First-principles data

* Ra2CaH2O2 (#139): DFT-HSE06 average volume per atom 20.6 Å3/atom
* Mo3O2S4 (#8): DFT-r2SCAN average volume per atom 17.3 Å3/atom
* K2TiO2(O2) (#9): DFT-HSE06 average volume per atom 18.0 Å3/atom
* aluminium oxide hydroxide (AlO(OH)) (#12): DFT-PBEsol average volume per atom 7.6 Å3/atom; vs experiment: AlO(OH) (Pnma): volume = 7.38 Å³/atom (diffraction)
* tetragonal thallium monofluoride (#129): DFT-r2SCAN average volume per atom 23.5 Å3/atom; vs experiment: volume = 21.91 Å³/atom (diffraction)
* BeThSiO5 (#14): DFT-r2SCAN average volume per atom 11.7 Å3/atom
* KInGe4Se9S (#5): r2SCAN+rVV10 average volume per atom 35.4 Å3/atom
* Ba3TeO6 (P-1): DFT-HSE06 average volume per atom 16.5 Å3/atom
* MnReO5 (#2): DFT-r2SCAN average volume per atom 11.0 Å3/atom
* Sc4Hf3O12 (#2): DFT-PBEsol average volume per atom 11.5 Å3/atom
* Ag7Au11In2 (#99): DFT-r2SCAN average volume per atom 17.8 Å3/atom
* Ba4Sr12LaAsS16 (I4/mmm), no spin: r2SCAN+rVV10 average volume per atom 28.8 Å3/atom
* divanadium pentoxide (V2O5) (#14): r2SCAN+U average volume per atom 13.4 Å3/atom; vs experiment: V2O5 (Pmmn): volume = 12.65 Å³/atom (diffraction)
* KHf3N4 (#194): r2SCAN+rVV10 average volume per atom 13.2 Å3/atom
* RaMgGe (#129): DFT-r2SCAN average volume per atom 30.5 Å3/atom
* Zn5AlV5O17(CO4) (P1): r2SCANh average volume per atom 11.3 Å3/atom
* HfV2O6 (#12): DFT-HSE06 average volume per atom 13.6 Å3/atom
* Co7Ni2 (P-31m): DFT-r2SCAN average volume per atom 10.7 Å3/atom
* RhZnAl2 (#186): DFT-r2SCAN average volume per atom 15.0 Å3/atom
* K2LiAgP2O7 (#20): DFT-r2SCAN average volume per atom 13.6 Å3/atom
* Mg23RuMo8O48 (#146): DFT-HSE06 average volume per atom 10.4 Å3/atom
* LuY4Co4Al3 (#26): DFT-r2SCAN average volume per atom 19.4 Å3/atom
* K3WO5 (#36): r2SCAN+U average volume per atom 20.2 Å3/atom
* KTh2Ga2Sn2N2 (#166): r2SCAN+rVV10 average volume per atom 25.6 Å3/atom
* ScTiN2 (#227): DFT-r2SCAN average volume per atom 10.3 Å3/atom
* Na3Cd2SbO6 (#15): DFT-r2SCAN average volume per atom 12.6 Å3/atom
* AgTaTeO6 (P2/c): DFT-r2SCAN average volume per atom 13.7 Å3/atom
* Sc4As2O (#139): DFT-r2SCAN average volume per atom 17.7 Å3/atom
* Hf2NbN3 (#63): DFT-r2SCAN average volume per atom 11.3 Å3/atom
* CoGeAs (P21/c): DFT-r2SCAN average volume per atom 15.1 Å3/atom
* Yb(OH)Cl (#186): r2SCAN+rVV10 average volume per atom 15.4 Å3/atom
* Ta2Mo16H3Te24 (P-1): DFT-r2SCAN average volume per atom 24.9 Å3/atom